Benchmark for C18H10Cd2N4O12 (C2/m)

### Volume
| source | value | notes |
|---|---|---|
| r²SCAN+rVV10 | 10.35 Å³/atom | calculated |
| lab | 10.63 Å³/atom | 295 K, diffraction |